Calculated properties

ZnBF₅ (C2/c, No. 15), silver on the zinc site (Ag_Zn), on 1 of 4 sublattice sites
functional: HSE
theoretical largest Eg near the Fermi energy: 4.178 eV
theoretical energy gap between occupied and unoccupied states: 3.150 eV
M_tot per cell: 1 μB
largest atomic spin magnetic moment: 0.652 μB

AgCd₂GaTe₄ (silver cadmium gallium telluride) (I-42m, No. 121), indium on the gallium site (In_Ga), on 1 of 4 sublattice sites
functional: HSE
theoretical largest Eg near the Fermi energy: 1.307 eV
theoretical energy gap between occupied and unoccupied states: 1.307 eV

LiMgFeO₃ (lithium magnesium iron oxide) (C2, No. 5)
functional: r2SCANh
theoretical largest Eg near the Fermi energy: 2.939 eV
theoretical energy gap between occupied and unoccupied states: 2.939 eV
largest atomic spin magnetic moment: 4.101 μB

Ti2Fe3Sb2 (R3m)
functional: DFT-LDA
theoretical largest Eg near the Fermi energy: 0.602 eV
theoretical energy gap between occupied and unoccupied states: 0.602 eV

CuC₄NH₃I (P-1, No. 2), silver on the copper site (Ag_Cu), on 1 of 4 sublattice sites
functional: DD-r2SCANH
theoretical largest Eg near the Fermi energy: 2.527 eV
theoretical energy gap between occupied and unoccupied states: 2.527 eV
lab value: undoped CuC4NH3I (P-1): band gap 2.28 eV (powder, diffuse reflectance)

Ca4BiTe2Br (I4/mmm)
functional: HSE
theoretical largest Eg near the Fermi energy: 1.822 eV
theoretical energy gap between occupied and unoccupied states: 1.822 eV

Sr₂SnO₄ (strontium tin oxide) (Cmce, No. 64), cadmium on the strontium site (Cd_Sr), on 1 of 8 sublattice sites
functional: HSE
theoretical largest Eg near the Fermi energy: 4.028 eV
theoretical energy gap between occupied and unoccupied states: 4.028 eV
lab value: undoped Sr2SnO4 (Cmce): optical gap 4.6 eV (roughly, at an unstated temperature, by optical absorption)

Pb₂MgSSe₂ (Imm2, No. 44), indium on the lead site (In_Pb) (site 2 of 2), x_In = 10%
functional: PBEsol+D3
theoretical largest Eg near the Fermi energy: 0.316 eV
theoretical energy gap between occupied and unoccupied states: 0.000 eV

CaCdPH (P63mc), Sc substituting for Ca, 1 in 8
functional: HSE
theoretical largest Eg near the Fermi energy: 1.559 eV
theoretical energy gap between occupied and unoccupied states: 0.000 eV

ZnMoO₄ (zinc molybdenum oxide) (P2/c, No. 13), iron on the zinc site (Fe_Zn), on 1 of 4 sublattice sites
functional: GGA-PBEsol
remark: doubtful
theoretical largest Eg near the Fermi energy: 0.831 eV
lab value: undoped ZnMoO4 (wolframite, P2/c): band gap 3.22 eV

Ga2Al5N7 (Imm2)
functional: HISS
theoretical largest Eg near the Fermi energy: 5.069 eV
theoretical energy gap between occupied and unoccupied states: 5.069 eV

CdZnSe₂ (cadmium zinc selenide) (I-42d, No. 122)
functional: DD-r2SCANH
theoretical largest Eg near the Fermi energy: 2.220 eV
theoretical energy gap between occupied and unoccupied states: 2.220 eV
lab value: CdZnSe2 (alloy, F-43m): band gap 2.1 eV (experimental value quoted from Adachi's 2009 compilation)

YScO₃ (yttrium scandium oxide) (R3, No. 146), neutral oxygen vacancy defect (v_O) (site 2 of 2), cell size N_atoms = 30
functional: r2SCANh
theoretical largest Eg near the Fermi energy: 3.339 eV
theoretical energy gap between occupied and unoccupied states: 1.633 eV
lab value: YScO3 (phase not stated): band gap 5.8 eV (film, co-sputtered on Ge)

V₂Ag₂MgBaO₈ (P-3, No. 147)
functional: B1WC
theoretical largest Eg near the Fermi energy: 4.166 eV
theoretical energy gap between occupied and unoccupied states: 4.166 eV

CdIn₂Se₄ (cadmium indium selenide) (I4₁/amd, No. 141), tin on the indium site (Sn_In), on 1 of 8 sublattice sites
functional: HSE
theoretical largest Eg near the Fermi energy: 0.530 eV
theoretical energy gap between occupied and unoccupied states: 0.000 eV
lab value: undoped CdIn2Se4 (phase not stated): band gap 1.55 eV (298 K)

RbBrCl₂ (P6₃/mmc, No. 194), neutral rubidium vacancy defect (v_Rb), cell size N_atoms = 32
functional: DFT-LDA
theoretical largest Eg near the Fermi energy: 2.296 eV
theoretical energy gap between occupied and unoccupied states: 0.000 eV

Cs₂Au₂SnS₄ (cesium gold tin sulfide) (C2/c, No. 15)
functional: evGW0@r2SCAN
theoretical largest Eg near the Fermi energy: 3.875 eV
theoretical energy gap between occupied and unoccupied states: 3.875 eV

BeSrAsH (P4/nmm, No. 129), neutral interstitial hydrogen (Hᵢ), cell size N_atoms = 32
functional: GGA-PBEsol
theoretical largest Eg near the Fermi energy: 0.983 eV
theoretical energy gap between occupied and unoccupied states: 0.000 eV

Ca₃SiO (Imma, No. 74)
functional: TASK
theoretical largest Eg near the Fermi energy: 0.759 eV
theoretical energy gap between occupied and unoccupied states: 0.759 eV
lab value: band gap 0.87 eV (powder, diffuse reflectance)

ZnHgSSe (P222₁, No. 17), indium on the mercury site (In_Hg), on 1 of 8 sublattice sites
functional: r2SCAN+D3(BJ)-ATM
theoretical largest Eg near the Fermi energy: 0.604 eV
theoretical energy gap between occupied and unoccupied states: 0.000 eV

beta-OsP4 (P-1), S substituting for P (site 4 of 6), 1 in 36
functional: DFT-LDA
remark: doubtful: the moment doesn't fit the electron count, so bands are partly filled on this k-mesh
theoretical largest Eg near the Fermi energy: 0.604 eV
theoretical energy gap between occupied and unoccupied states: 0.000 eV
lab value: undoped OsP4 (h, triclinic, P-1): band gap 0.6 eV (powder, 450 to 500 K, thermal gap, twice the resistivity activation energy, resistivity vs temperature)

α-HgS, sodium on the mercury site (Na_Hg), on 1 of 12 sublattice sites
functional: vdW-DF2
theoretical largest Eg near the Fermi energy: 1.087 eV
theoretical energy gap between occupied and unoccupied states: 0.000 eV
lab value: undoped HgS (P3121): band gap 2.1 eV (red form)

ZnCd₅S₃Te₃ (Cm, No. 8), neutral tellurium-on-cadmium antisite defect (Te_Cd) (site 4 of 5), cell size N_atoms = 36
functional: HSE
theoretical largest Eg near the Fermi energy: 1.079 eV
theoretical energy gap between occupied and unoccupied states: 1.079 eV

KAuC2 (P4/mmm), neutral Au vacancy, 32-atom cell
functional: DFT-LDA
remark: doubtful: the moment doesn't fit the electron count, so bands are partly filled on this k-mesh
theoretical largest Eg near the Fermi energy: 1.846 eV
theoretical energy gap between occupied and unoccupied states: 0.000 eV